When TaPtS4 (space group P2/m) (at 1 GPa) is calculated with HSE06+D3(BJ), the density of states within about 0.2 eV of the Fermi level is 0.431 states/eV per atom.
When CaAuAg3 (space group I4mm) (on the lattice of CaAuCd3) is calculated with WC, the density of states within about 0.2 eV of the Fermi level is 0.411 states/eV per atom.
We ran SCAN on LaBi (space group P4/mmm) (at 1.5 GPa) and found that its density of states within about 0.2 eV of the Fermi level is 0.387 states/eV per atom.
When TaSbRh6 (space group P4/mmm) is calculated with r2SCAN, the density of states within about 0.2 eV of the Fermi level is 0.564 states/eV per atom.
When SmIn2O4Cl (space group P4/mmm) is calculated with PBEsol, the density of states within about 0.2 eV of the Fermi level is 0.593 states/eV per atom, the spin polarisation near the Fermi level is 88.75 % and the largest spin moment on one atom is 4.838 μB.
We ran PBEsol on AuCuIn2 (space group P-6m2) and found that its density of states within about 0.2 eV of the Fermi level is 0.372 states/eV per atom.
When SbB3N2P2 (space group P3m1) is calculated with HSE06, the density of states within about 0.2 eV of the Fermi level is 0.095 states/eV per atom.
When HfNbS3Te (space group P3m1) (-1.5% uniaxial strain along [1-100]) is calculated with vdW-DF-cx, the density of states within about 0.2 eV of the Fermi level is 0.562 states/eV per atom.
We ran TASK on TaIr3Al2 (space group P4/mmm) (at 5 GPa) and found that its density of states within about 0.2 eV of the Fermi level is 0.235 states/eV per atom.
When ScZrSnN (space group P-6m2) is calculated with PBEsol, the density of states within about 0.2 eV of the Fermi level is 0.356 states/eV per atom.
When Ti6Ga2N (space group Fm-3m) is calculated with optB88-vdW, the density of states within about 0.2 eV of the Fermi level is 1.352 states/eV per atom.
We ran SCAN on MoCl3 (space group Pm-3m) and found that its density of states within about 0.2 eV of the Fermi level is 1.147 states/eV per atom and its mean Fermi velocity is 3.615 10⁵ m/s.
We ran PBEsol on CoNi3Al4 (space group Pmmm) (+2% biaxial strain in the (100) plane) and found that its density of states within about 0.2 eV of the Fermi level is 0.474 states/eV per atom and its mean in-plane stress, positive in tension is 4.345 GPa.
When TiRh (space group P4/mmm) (+3% uniaxial strain along [001], other dimensions held) is calculated with LDA (remark: doubtful: the average over energy may be far from the value at the Fermi level itself, and can even change the other way), the density of states within about 0.2 eV of the Fermi level is 1.229 states/eV per atom.
When RuCuAl4 (space group C2/m) is calculated with LDA, the density of states within about 0.2 eV of the Fermi level is 0.213 states/eV per atom.
When Ni3Sb (space group I4/mmm) is calculated with r2SCAN, the density of states within about 0.2 eV of the Fermi level is 0.725 states/eV per atom, the mean Fermi velocity is 4.101 10⁵ m/s, the shear modulus (Hill average) is 56.81 GPa, the Young's modulus (Hill average) is 154.8 GPa, the elastic constant C11 is 256.3 GPa and the elastic constant C12 is 137.9 GPa.
When RhCoNi2Pt2 (space group Cm) is calculated with HSE06, the density of states within about 0.2 eV of the Fermi level is 0.442 states/eV per atom, the spin polarisation near the Fermi level is -43.01 % and the largest spin moment on one atom is 2.341 μB.
We ran rev-vdW-DF2+U+SOC on EuCoZn3 (space group Pm-3m) and found that its density of states within about 0.2 eV of the Fermi level is 0.498 states/eV per atom, its largest spin moment on one atom is 6.723 μB and its largest orbital moment on one atom, in size is 0.024 μB.
When Ag2In (space group C2/m) is calculated with PBEsol, the density of states within about 0.2 eV of the Fermi level is 0.262 states/eV per atom.
When Pd4Ag5 (space group Immm) (on the lattice of Pd4Cu5) is calculated with r2SCAN, the density of states within about 0.2 eV of the Fermi level is 0.289 states/eV per atom.
We ran HSE06 on Hf2TaS2Se4 (space group P3m1) (+1.6% uniaxial strain along [0001], other dimensions held) and found that its density of states within about 0.2 eV of the Fermi level is 0.210 states/eV per atom.
When Zr2PdMn3Al2 (space group P3m1) (spins ferromagnetic) is calculated with HSE06, the density of states within about 0.2 eV of the Fermi level is 0.353 states/eV per atom, the spin polarisation near the Fermi level is 1.14 % and the largest spin moment on one atom is 4.333 μB.
We ran optB86b-vdW on WPt5 (space group P4/mmm) and found that its density of states within about 0.2 eV of the Fermi level is 1.198 states/eV per atom.
We ran r2SCAN on Mo2RhNi5 (space group Amm2) and found that its density of states within about 0.2 eV of the Fermi level is 0.738 states/eV per atom.
When MnCoGe (space group P6_3/mmc) is calculated with PBEsol, the density of states within about 0.2 eV of the Fermi level is 0.795 states/eV per atom, the spin polarisation near the Fermi level is -11.33 % and the largest spin moment on one atom is 2.494 μB. In the lab, it shows an ordered moment of 2.4 μB (hexagonal Ni2In-type, for Mn, NMR).
When Sc2Ag (space group I4/mmm) is calculated with AM05, the density of states within about 0.2 eV of the Fermi level is 1.881 states/eV per atom and the mean Fermi velocity is 1.966 10⁵ m/s.
When VCu7 (space group Fm-3m) is calculated with PBEsol, the density of states within about 0.2 eV of the Fermi level is 0.645 states/eV per atom, the spin polarisation near the Fermi level is 25.84 %, the shear modulus (Hill average) is 52.30 GPa, the Young's modulus (Hill average) is 141.4 GPa, the elastic constant C11 is 192.1 GPa and the elastic constant C12 is 143.2 GPa.
When Fe3Ir (space group P4/mmm) is calculated with PBEsol, the density of states within about 0.2 eV of the Fermi level is 0.762 states/eV per atom, the mean Fermi velocity is 3.130 10⁵ m/s, the spin polarisation near the Fermi level is 0.00 %, the shear modulus (Hill average) is 101.8 GPa, the Young's modulus (Hill average) is 265.6 GPa and the elastic constant C11 is 397.0 GPa.
When ZrSeTe (space group P2_1/m) (at 4 GPa) is calculated with LDA, the density of states within about 0.2 eV of the Fermi level is 0.263 states/eV per atom.
We ran TASK on B2 ruthenium aluminide (space group Pm-3m) (+0.8% biaxial strain in the (110) plane) and found that its density of states within about 0.2 eV of the Fermi level is 0.717 states/eV per atom and its mean Fermi velocity is 6.157 10⁵ m/s.
When φ-AgIn2 (space group I4/mcm) (+1.5% uniaxial strain along [110]) is calculated with PBEsol+D3(BJ), the density of states within about 0.2 eV of the Fermi level is 0.402 states/eV per atom.
When UAuAs2 (space group P4/nmm) is calculated with optB88-vdW, the density of states within about 0.2 eV of the Fermi level is 1.494 states/eV per atom, the spin polarisation near the Fermi level is 72.15 % and the largest spin moment on one atom is 1.947 μB.